First-principles data

When BaIn<sub>2</sub>O<sub>4</sub> (space group Fd-3m) is calculated with r²SCAN+D3(BJ), the cell volume per atom is 16 Å³ per atom. Experimentally, BaIn2O4 (P21/c) has a volume of 14.68 Å³/atom (diffraction). We ran PET-OMAD-S (machine-learned potential) on vacancy-ordered double perovskite Rb<sub>2</sub>TiCl<sub>6</sub> (space group Fm-3m) and found that its cell volume per atom is 27 Å³ per atom. As measured, it has a volume of 27.13 Å³/atom (diffraction).